| Crystal | Space group | Case | Functional | Remark | Volume [Å³/atom] | experiment |
|---|---|---|---|---|---|---|
| Ru<sub>4</sub>GeC<sub>3</sub> | R3m, #160 | - | PET-MAD-S 1.6 (machine-learned potential) | doubtful: it relaxed to a cell whose proportions differ from the given one's by over 8% | 13.1 | - |
| θ-TaN | - | uniaxially strained by +3.6% along [0001] | PET-OMat-S (machine-learned potential) | - | 11.2 | unstrained TaN (P-6m2): volume = 10.78 Å³/atom (diffraction) |